Calculated properties

| crystal | space group | system | theory | volume [Å³ per atom] | experiment |
|---|---|---|---|---|---|
| Co2Rb3O4 | Cmcm, no. 63 | - | PBE+U | 19 | - |
| Co | Im-3m | - | rev-vdW-DF2 | 11 | Co (Fm-3m): volume = 11.13 Å³/atom (291 K, diffraction) |
| Pb2TiSnO6 | P4/mmm | - | GGA-PBE | 13 | - |
| NaYbS2 | R-3m | +1% uniaxial strain along [0001] | GGA-PBEsol | 21 | unstrained NaYbS2 (R-3m): volume = 22.07 Å³/atom (diffraction) |
| cassiterite (tin(IV) oxide) | - | - | PET-MAD-S 1.6 (machine-learned potential) | 12 | volume = 11.91 Å³/atom (diffraction) |
| rock-salt scandium(III) nitride | - | - | GGA-PBEsol | 11 | volume = 11.46 Å³/atom (diffraction) |
| TiHfPb2O6 | I4/m, no. 87 | -2.25% (001) biaxial strain | PET-OMat-S (machine-learned potential) | 13 | - |
| Ni2PdCoGe4 | Pm, no. 6 | - | MACE-MPA-0 (machine-learned potential) | 14 | - |
| rock-salt lead monoselenide | Fm-3m, no. 225 | - | GFN1-xTB (tight binding) | 26 | volume = 28.45 Å³/atom (120 K, diffraction) |
| Zr2W3Ti3Si8 | Pmm2 | +1% uniaxial strain along [001] | GGA-PBE | 16 | - |
| Ni3Pd | R-3m, no. 166 | - | GGA-PBEsol | 12 | - |
| VTa3 | P2/m, no. 10 | -1.6% (001) biaxial strain | PET-OMAD-S (machine-learned potential) | 17 | - |
| elemental chromium | Im-3m, no. 229 | - | r²SCAN | 11 | volume = 11.99 Å³/atom (diffraction) |
| brookite (titanium(IV) oxide) | - | - | rigid-ion Morse (force field) | 11 | volume = 10.72 Å³/atom (diffraction) |
| ζ-Zn13Fe | - | - | CHGNet 0.3.0 (machine-learned potential) | 15 | volume = 14.66 Å³/atom (293 K, diffraction) |
| Cu3Al | Pmmn | - | EAM (force field) | 12 | - |
| B2NAs | P-6m2, no. 187 | - | LDA | 13 | - |
| CoNa4P2O8 | P-1, no. 2 | - | PBE+U | 12 | - |
| Cu2Zn3O4Cl2 | I4/mmm, no. 139 | - | r2SCAN+D3(BJ) | 12 | - |
| AlEu2NaP2 | Ibam, no. 72 | - | PBE+U | 26 | - |
| ordered Ge0.25Si0.75 | Pmn21, no. 31 | -0.75% (001) biaxial strain | Tersoff (force field) | 20 | - |
| Co3Rh | P-6m2, no. 187 | - | SCAN | 12 | - |
| Zr2BiRbO6 | P4/mmm, no. 123 | - | MACE-MPA-0+D3(BJ) (machine-learned potential) | 15 | - |
| cupric telluride | F-43m, no. 216 | - | GGA-PBEsol | 24 | CuTe (Pmmn): volume = 21.37 Å³/atom (diffraction) |
| W2GaCuO8 | P2, no. 3 | +1.5% (100) biaxial strain | CHGNet 0.3.0 (machine-learned potential) | 11 | - |
| WReS4 | P21/m | at 6 GPa | PBE+D3(BJ) | 16 | - |
| W5B2Si | I4/mcm | - | SevenNet-l3i5 (machine-learned potential) | 13 | - |
| 4H-zinc monoselenide | - | +1.2% (0001) biaxial strain | SevenNet-0 (machine-learned potential) | 24 | unstrained ZnSe (F-43m): volume = 22.55 Å³/atom (diffraction) |
| C15 NbCo2 | Fd-3m | -2.25% biaxial strain in the (110) plane | PET-MAD-S 1.6 (machine-learned potential) | 12 | unstrained NbCo2 (Fd-3m): volume = 12.95 Å³/atom (diffraction) |
| NbHfCSi | R3m, no. 160 | - | SevenNet-l3i5 (machine-learned potential) | 15 | - |
| CdZnTe2 | P-4m2 | - | SCAN | 31 | - |
| PdCo2NiO4 | P2/m | - | CHGNet 0.3.0 (machine-learned potential) | 10 | - |